crystal	space group	system	functional	remark	result	expt.
C2Cl4N3P	Cmcm	-3% uniaxial strain along [001], other dimensions held	HSE06+D3	-	theoretical smallest direct gap 4.961 eV; hole mass (harmonic mean over directions) 1.897 m_e; energy relative to the unstrained cell 1.652 meV/atom; uniaxial stress, positive in tension -0.770 GPa	-
GeH3BCl5NSi	P21/m	-	rVV10	-	theoretical smallest direct gap 4.822 eV	-
LaIr2GeSi	I4mm	-	LDA (VWN)	-	theoretical band gap 0.00 eV	-
Rb2PdH6	Fm-3m	-0.5% biaxial strain in the (001) plane	r²SCAN	doubtful	mean electron mass 0.70 electron masses	-
HfPt	Pmma	-	PET-OMat-S (machine-learned potential)	-	energy of formation -1.01 eV per atom	HfPt (Cmcm): formation enthalpy -226 kJ/mol (experimental value quoted from Gachon et al.)
AlGa3N4	Pmm2	-	r²SCAN	-	bulk modulus 199 GPa	-
LaCu5	F-43m	on the lattice of LaAg5	HSE	-	theoretical band gap 0.00 eV	unstrained LaCu5 (Haucke compound, P6/mmm): band gap 0 eV (a metal, no gap)
As4S2TeSeCl4	Cm	-	GLLB-SC	-	mean electron mass 0.51 electron masses	-
Pb4HgTe5	I4/mmm	-	r²SCAN	-	lattice constant a 4.584 Å; lattice constant c 32.10 Å; density 8.212 g/cm³; mean distance to the nearest neighbour 3.156 Å	-
IrCuAl	Imma	-	MACE-MPA-0 (machine-learned potential)	-	volume 14.5 Å³ per atom	-
Hg2PbSiP4	I-4	-	HSE	-	theoretical band gap 0.63 eV	-
MoSiC2	P-4m2	at 5 GPa	r²SCAN	-	change in volume -2.219 %	-
zinc nitride	P-3m1	-	HSE	doubtful: it includes the strain energy of another functional's geometry	energy of formation 0.24 eV per atom	Zn3N2 (cubic, Ia-3): formation enthalpy -22.6 kJ/mol (298 K)
TiCo	P4/mmm	on the lattice of TiIr	r²SCAN	-	theoretical band gap 0.00 eV	unstrained TiCo (Pm-3m): band gap 0 eV (a metal, no gap)
CsRbH2	P4/mmm	-	GGA-PBEsol	-	hole mass (harmonic mean over directions) 0.407 m_e; shear modulus (Hill average) 11.05 GPa; Young's modulus (Hill average) 26.66 GPa; elastic constant C11 48.78 GPa; elastic constant C12 -1.84 GPa	-
hydrogen bromide phase III	Cmc21	-1.2% biaxial strain in the (001) plane	rev-vdW-DF2	-	volume 21.6 Å³ per atom	unstrained HBr (Cmc21): volume 23.36 Å³/atom (diffraction)
Fe3B2	P4/mbm	at 3 GPa	r²SCAN	-	density of states within about 0.2 eV of the Fermi level 0.415 states/eV per atom; spin polarisation near the Fermi level -23.39 %; largest spin moment on one atom 2.558 μB	-
Ag6InSn	P-6m2	-	GGA-PBEsol	doubtful: two programs disagree under PBEsol	refractive index at 193 nm 1.020	-
KFeTa2O6	Fm-3m	-	r2SCAN+SOC	not the ground state; doubtful	density of states within about 0.2 eV of the Fermi level 0.517 states/eV per atom	-
TaTiPtSe6	Cm	-	vdW-DF-C09	-	density of states within about 0.2 eV of the Fermi level 0.538 states/eV per atom	-
VMoSe3Te	Cm	-	rev-vdW-DF2	-	density of states within about 0.2 eV of the Fermi level 0.475 states/eV per atom	-
LiNaAl2Se4	Amm2	-	HSE	-	volume 24.9 Å³ per atom	-
La2PdZnSb2O2	P-4m2	on the lattice of La2PdZnAs2O2	r²SCAN	-	mean distance to the nearest neighbour 2.492 Å; mean distance from the Sb site to its 4 nearest neighbours 2.630 Å	-
BaSrYSbO6	I-4	-	GGA-PBEsol	-	volume 14.4 Å³ per atom	-